Simulation summary

We ran HSE06 on CsSe₃ (P1̄, No. 2) and found that its calculated direct gap Eg,dir is 1.861 eV.

We ran HSE06 on YbRbSe₂ (P6₃/mmc, No. 194) (remark: 4f levels left out) and found that its calculated direct gap Eg,dir is 3.620 eV.

We ran rVV10 on C14H4S12 (P-1) (at 6 GPa) and found that its calculated direct gap Eg,dir is 0.599 eV.

When GeFBr (C2/m, No. 12) is calculated with HSE06, the calculated direct gap Eg,dir is 3.729 eV.

We ran mTASK on Mg₂C₃ (Pnnm, No. 58) (at 3 GPa) and found that its calculated direct gap Eg,dir is 3.697 eV.

We ran LDA on LaLuAl2O6 (R32) and found that its calculated direct gap Eg,dir is 4.886 eV.

We ran HSE06 on Sn₂Al₂BaO₈ (P3̄, No. 147) and found that its calculated direct gap Eg,dir is 4.607 eV and its hole effective mass mh* harmonically averaged over directions is 7.275 m_e.

We ran GW (G0W0@HSE06) on Zn₄Cd₂S₅Te (P3, No. 143) (-3% biaxial strain in the (0001) plane) and found that its calculated direct gap Eg,dir is 3.022 eV.

When Ga4Ge4Te3S (Pm) is calculated with r2SCAN+rVV10, the calculated direct gap Eg,dir is 0.673 eV.

We ran DD-r2SCANH on WGaBiO₆ (P312, No. 149) and found that its calculated direct gap Eg,dir is 3.195 eV.

We ran r2SCAN+rVV10 on C9H5N (P-1) (at 1.5 GPa) and found that its calculated direct gap Eg,dir is 3.052 eV.

We ran LDA on Mo₂PbSrO₈ (I4̄, No. 82) (on the lattice of CaPbMo2O8) and found that its calculated direct gap Eg,dir is 3.275 eV.

When Hf2ZrTiO8 (P-42m) (+0.5% biaxial strain in the (001) plane) is calculated with r2SCANh, the calculated direct gap Eg,dir is 4.834 eV.

When Al₂RuTi (F4̄3m, No. 216) (+2.25% biaxial strain in the (111) plane, other dimensions held) is calculated with QSGW, the calculated direct gap Eg,dir is 0.715 eV.

When AgScS₂O₈ (C2/m, No. 12) is calculated with HSE06, the calculated direct gap Eg,dir is 5.242 eV and the optical transition energy (median) is 13.08 eV.

We ran PBE0-1/3 on MoTi₂Te₆ (P6̄m2, No. 187) (remark: doubtful: the step to a band edge, which was taken from another method's bands, may not hold here) and found that its calculated direct gap Eg,dir is 2.241 eV.

We ran r2SCAN+rVV10 on Xe (Im3̄m, No. 229) (at 4 GPa) and found that its calculated direct gap Eg,dir is 7.228 eV. In the lab, Xe (Fm-3m) at ambient pressure shows a band gap of 9.3 eV (exciton series limit in absorption and reflection).

We ran r2SCAN on LiTaS3 (R3c) and found that its calculated direct gap Eg,dir is 1.273 eV.

We ran rev-vdW-DF2 on ZnCN2 (R-3m) (+2% uniaxial strain along [1-100], other dimensions held) and found that its calculated direct gap Eg,dir is 3.100 eV.

We ran r2SCAN on GaScY₂N₄ (Cmmm, No. 65) (on the lattice of Y2ScInN4) and found that its calculated direct gap Eg,dir is 0.994 eV.

When SiGe₃ (P4̄m2, No. 115) is calculated with mBEEF, the calculated direct gap Eg,dir is 1.177 eV.

When ZnMgSrF₆ (P312, No. 149) (+1% biaxial strain in the (0001) plane) is calculated with DSH, the calculated direct gap Eg,dir is 11.90 eV.

We ran r2SCAN+rVV10 on Pb₂H₄O₂SSe (Pc, No. 7) and found that its calculated direct gap Eg,dir is 1.767 eV.

When Sc₂Se₂Te (Immm, No. 71) (+0.5% biaxial strain in the (001) plane) is calculated with PBEsol, the calculated direct gap Eg,dir is 1.110 eV.